According to PET-OMat-S (machine-learned potential), Ti2Ag (I4/mmm) has a ΔH_f of -0.08 eV/atom. Measurements on Ti2Ag (I4/mmm) find a formation enthalpy of -6.901 kJ/mol, or -0.02384 eV/atom (powder, direct synthesis calorimetry).
According to SCAN, monoclinic YSc2N3 (No. 11) (remark: doubtful: it includes the strain energy of another functional's geometry) has a ΔH_f of -2.12 eV/atom.